## ordered ZnS₀.₈Te₀.₂ (R3m)
hybrid DFT (HSE06) results
calculated smallest direct gap: 1.178 eV

## FrRb₂TaO₄ (I-42m), (001) in-plane biaxial strain of -1%
DD-PBE0 results
calculated smallest direct gap: 6.604 eV

## Li₂Mg₂TlGaO₆ (C2), (001) in-plane biaxial strain of +1.5%
DD-r²SCANH results
calculated smallest direct gap: 4.471 eV

## RbSrCO₃F (P-6m2)
HSE06@PBE results
calculated smallest direct gap: 5.993 eV

## Sb₂S₂Te (R-3m)
HSE06+D3(BJ) results
calculated smallest direct gap: 1.262 eV

## GeO₂ (I4/m)
DSH results
calculated smallest direct gap: 6.915 eV
measured: GeO2 (rutile, P42/mnm): band gap = 4.68 eV (10 K, optical absorption)

## HfSnS₄ (P3m1), (0001) in-plane biaxial strain of -0.75%
GW (G0W0 from HSE06) results
calculated smallest direct gap: 2.903 eV

## GeSi₅ (I-4m2), -3% strain along the [110] axis, no transverse cell relaxation
HSE12s results
calculated smallest direct gap: 1.066 eV